We ran PBEsol+DMFT on V4HgO10 in Amm2 (on the lattice of V4ZnO10) and found that its largest lasting magnetic moment of any d shell in the paramagnetic regime is 0.984 μ_B and its largest instantaneous d-shell magnetic moment is 1.616 μ_B. When AcLi$_{2}$NaSb$_{2}$ in P$\bar{3}$m1 is calculated with GGA-PBEsol, the hole effective mass (harmonic mean over directions) is 0.263 m_0, the Hill-averaged shear modulus G$_{H}$ is 31.59 GPa, the Young's modulus (Voigt–Reuss–Hill average) is 75.11 GPa, the elastic stiffness coefficient c$_{11}$ is 86.27 GPa and the elastic stiffness coefficient c$_{12}$ is 17.03 GPa. We ran r2SCAN meta-GGA on Ag$_{3}$BiKRb$_{2}$Sb in R3m (remark: without LO-TO splitting) and found that its highest phonon wavenumber at q = 0 (without LO–TO splitting) is 186 cm^-1. When C$_{6}$H$_{12}$N$_{2}$S$_{4}$ in P$\bar{1}$ (at 2 gigapascals) is calculated with r2SCAN+D3(BJ) (remark: without LO-TO splitting), the highest phonon wavenumber at q = 0 (without LO–TO splitting) is 3270 cm^-1. When CaLiP in P6$_{3}$/mmc is calculated with RPA@r2SCAN (remark: doubtful: it includes the strain energy of another functional's geometry), the heat of formation is -1.14 eV per atom. When Pd$_{2}$Ta$_{3}$ in I4/mmm (+1.5% biaxial strain parallel to (100)) is calculated with r2SCAN meta-GGA, the DOS near E$_{F}$ (about ±0.2 eV) is 0.666 states/eV per atom and the average in-plane normal stress (+ tensile, − compressive) is 1.704 GPa. We ran SevenNet-l3i5 (machine-learned potential) on CsAgAu2Se2 in C2/m (C2/m order with 67% unlike pairs) and found that its volume per atom is 35.2 Å³ per atom. When GaNi$_{2}$Pt in I$\bar{4}$m2 (at 7.5 gigapascals) is calculated with r2SCAN meta-GGA, the volume per atom is 12.1 Å³ per atom. We ran r2SCAN meta-GGA on Sc2LiCu2 in I4/mmm (on the lattice of Sc2PtCu2) and found that its average nearest-neighbor distance is 2.651 Å and its ⟨d$_{NN}$⟩ (Li site, 14-fold coordination) is 3.027 Å. We ran rev-vdW-DF2 on AlGaSe$_{3}$ in Cmc2$_{1}$ and found that its hole effective mass (harmonic mean over directions) is 0.492 m_0. When C$_{2}$H$_{8}$N$_{6}$NiS$_{2}$ in P2$_{1}$/c (at 2 gigapascals) is calculated with MGGAC (remark: doubtful), the hole effective mass (harmonic mean over directions) is 4.634 m_0. We ran MEAM (force field) on Co$_{4}$FeNi$_{2}$ in R3m (-0.5% biaxial strain parallel to (0001)) and found that its volume per atom is 11.1 Å³ per atom. We ran TASK on ordered NaI$_{1.5}$Br$_{0.5}$ in C2/m (remark: doubtful) and found that its effective mass of electrons is 0.75 m_0. We ran HSE12s on LaPdZn in Pnma (+2% uniaxial deformation along [001], cell otherwise fixed) and found that its DOS near E$_{F}$ (about ±0.4 eV) is 0.532 states/eV per atom. We ran MACE-MPA-0 (machine-learned potential) on GeO$_{4}$Zr in R$\bar{3}$m and found that its volume per atom is 10.4 Å³ per atom. Measurements on GeO4Zr (I41/a) find a volume of 10.41 Å³/atom (diffraction). When C$_{3}$Cr$_{2}$Mo$_{2}$ in C2/m (under uniaxial strain of -1.5% in the [010] direction) is calculated with r2SCAN meta-GGA, the DOS near E$_{F}$ (about ±0.2 eV) is 0.635 states/eV per atom, the strain energy is 2.618 meV atom⁻¹ and the uniaxial stress σ (positive in tension) is -5.505 GPa. We ran HSE06+D3 on As$_{2}$B$_{3}$GaN$_{2}$ in Pmm2 and found that its calculated minimum direct energy gap is 0.461 eV. When Gd2HfN2S2 in I4/mmm is calculated with r2SCAN meta-GGA, the hole effective mass (harmonic mean over directions) is 0.362 m_0 and the highest spin moment of any atom is 6.760 μ_B. When CoNi$_{3}$Pt$_{4}$ in I4/mmm is calculated with GGA-PBEsol, the unit-cell parameter a is 3.784 Å, the cell parameter along the c axis is 14.38 Å, the theoretical density is 16.38 g cm⁻³, the average nearest-neighbor distance is 2.604 Å, the distance from platinum to the closest atom in its first coordination shell is 2.604 Å and the d$_{max}$ from Pt to its first coordination shell is 2.676 Å. We ran r2SCAN meta-GGA on Al$_{2}$CrFe$_{5}$ in I4/mmm (remark: doubtful: it relaxed to a cell whose proportions differ from the given one's by over 8%) and found that its heat of formation is -0.01 eV per atom. We ran DFT-LDA on NbVRu3Pb2 in R3m and found that its DOS near E$_{F}$ (about ±0.2 eV) is 0.189 states/eV per atom. When AsCa in P$\bar{6}$2m (under uniaxial strain of +1% in the [0001] direction) is calculated with r2SCAN meta-GGA, the mean transverse strain ε$_{trans}$ is -0.169 %. We ran HSE06 hybrid DFT on La$_{6}$Pb$_{2}$Sn in Amm2 (with the lattice vectors of La$_{6}$GePb$_{2}$) and found that its DOS near E$_{F}$ (about ±0.2 eV) is 0.728 states/eV per atom. When MoSe$_{4}$Zr in Cm is calculated with HSE06+D3(BJ), the heat of formation is -0.95 eV per atom. When LaGaSe2 in Cm is calculated with PET-OMat-S (machine-learned potential), the Hill-averaged shear modulus G$_{H}$ is 32.38 GPa, the Young's modulus (Voigt–Reuss–Hill average) is 80.91 GPa, the ν$_{VRH}$ is 0.249, the polycrystalline longitudinal sound velocity is 4.013 km s⁻¹, the polycrystalline transverse sound velocity is 2.319 km s⁻¹ and the Debye temperature from elastic wave velocities is 261.2 K. We ran M08-SO on Kr in Fm$\bar{3}$m (at 8 gigapascals) and found that its calculated E$_{gap}$ is 10.76 eV. Experimentally, Kr (solid, Fm-3m) at ambient pressure has a band gap of 11.61 eV. When Bi$_{2}$Mn$_{6}$Ni in P$\bar{6}$2m (-1% biaxial strain parallel to (10$\bar{1}$0)) is calculated with HSE03 (remark: doubtful), the total magnetic moment per atom is 0.05 μB/atom. We ran r2SCAN meta-GGA on Ni2GeSi in P21/m and found that its DOS near E$_{F}$ (about ±0.2 eV) is 0.262 states/eV per atom. When chalcopyrite-type GeP$_{2}$Zn (-1% biaxial strain parallel to (110)) is calculated with GGA-PBEsol, the volume per atom is 19.4 Å³ per atom. As measured, unstrained GeP2Zn (I-42d) has a volume of 20.05 Å³/atom (diffraction). When delafossite CoO$_{2}$Pd (shear strain of +3% between the [1$\bar{1}$00] and [0001] directions) is calculated with r2SCAN-L, the calculated E$_{gap}$ is 0.00 eV. Experimentally, unstrained CoO2Pd (R-3m) has a band gap of 0 eV (a metal, no gap). We ran r2SCAN-L on AgAuNiSn in P3m1 (at 5 GPa) and found that its DOS near E$_{F}$ (about ±0.2 eV) is 0.399 states/eV per atom. We ran HSE06+D3 on C$_{6}$H$_{2}$Al$_{2}$Cl$_{2}$O$_{4}$ in P$\bar{1}$ and found that its calculated minimum direct energy gap is 3.597 eV.